First-principles data

PET-MAD-S 1.6 (machine-learned potential) predicts that RuO2 [P42/mnm] (-3% (001) biaxial strain) has a volume of 10.0 Å³ per atom. Experiment gives unstrained RuO2 (P42/mnm) a volume of 10.45 Å³/atom (diffraction).